DFT results

UOsB4 in Cmmm was studied in DFT-r2SCAN, where its relative surplus of electronic states immediately below the Fermi energy over those immediately above equals 0.0 % and its density of states on the low-DOS side of the Fermi energy equals 0.51 per eV per atom. FeAlO3 in R32 was studied in r2SCAN+U, where its density equals 4.65 g cm⁻³. Na3CrCl6 in P-31c was studied in r2SCAN+U (remark: the magnetic order is undecided), where its maximum atomic magnetic moment μ_max equals 2.76 μ_B, its saturation magnetisation μ_0M_s equals 0.14 T and its magnetic energy difference ΔE = E_other − E_FM (lowest-energy other order) equals 0.0 meV per magnetic atom. Within DFT-HSE06, Na2PtH4 in I4/mmm is found to have a net magnetic moment μ of 0.00 Bohr magnetons per atom. LiBaBi in Pnma was studied in r2SCAN+rVV10, where its net magnetic moment μ equals 0.00 Bohr magnetons per atom. Within DFT-r2SCAN, CuF2 in Pbca is found to have a volume of 11.0 Å^3/atom. As measured, CuF2 (P21/c) has a volume of 11.45 Å³/atom (diffraction). Hf2TiNbGe2 in P4_2/mmc was studied in isotropic Eliashberg theory in PBEsol, where its isotropic Migdal–Eliashberg critical temperature equals 0.8 K. CuCoO3 in R32 was studied in r2SCANh, where its net magnetic moment μ equals 0.40 Bohr magnetons per atom. LiCr7O8 in Immm was studied in r2SCAN+U, where its density equals 4.49 g cm⁻³, its energy relative to competing phases equals 205 meV per atom and its DOS(E_F) equals 0.05 per eV per atom. Within r2SCAN+U+rVV10, ScCrF5 in C2/c (remark: the magnetic order is undecided) is found to have a maximum atomic magnetic moment μ_max of 3.05 μ_B, a saturation magnetisation μ_0M_s of 0.00 T and a magnetic energy difference ΔE = E_other − E_FM (lowest-energy other order) of 0.0 meV per magnetic atom. Within DFT-PBE, Mg2Hf3Zr2O12 in P-1 is found to have a formation energy per atom of -3.25 eV per atom. GdBi3O4Cl4 in Pmm2 was studied in r2SCAN+rVV10, where its density equals 7.48 g cm⁻³, its energy relative to competing phases equals -8 meV per atom and its cohesive energy of the solid equals 4.38 eV per atom. Within DFT-PBE, Ba(OH)Cl·2H2O in P4/nmm is found to have a formation energy per atom of -1.49 eV per atom. Experimentally, BaCl2Ba(OH)2(H2O)4 (phase not stated) has a formation enthalpy of -3037.6 kJ/mol (298 K). Within DFT-HSE06, RbCuMnTe2 in I-4m2 is found to have a computed direct gap E_g^dir of 2.59 eV. CeAg3Al6 in P6/mmm was studied in DFT-r2SCAN, where its volume equals 18.7 Å^3/atom. Within r2SCAN+rVV10, Cs2AgIrCl6 in Fm-3m is found to have a volume of 25.9 Å^3/atom. Cs2VAsO5 in Pma2 was studied in DFT-r2SCAN, where its volume equals 21.5 Å^3/atom. CsLiMoO4 in F-43m was studied in r2SCAN0, where its computed direct gap E_g^dir equals 7.45 eV, its density equals 3.23 g cm⁻³ and its energy relative to competing phases equals 80 meV per atom. When it is measured, the optical gap is 4.2 eV (single crystal, optical absorption edge). Within DD-r2SCANH with spin-orbit coupling, RbCa2BrCl4 in I4/mcm is found to have an offset of the lowest direct gap above the band gap computed with DD-r²SCANH of 0.00 eV. Rb2HfOF4 in C2/m was studied in r2SCAN+rVV10, where its net magnetic moment μ equals 0.00 Bohr magnetons per atom. BaMgZnP2 in P3m1 was studied in DFT-HSE06, where its computed VBM–CBM gap equals 1.58 eV. Within DFT-r2SCAN, K2Pd3Te4 in Fmmm is found to have a volume of 30.6 Å^3/atom. Al4AsP3 in Pm was studied in HSEsol, where its formation energy per atom equals -0.68 eV per atom. Within r2SCAN+rVV10, PbCu2O2 in C2/c is found to have a net magnetic moment μ of 0.00 Bohr magnetons per atom.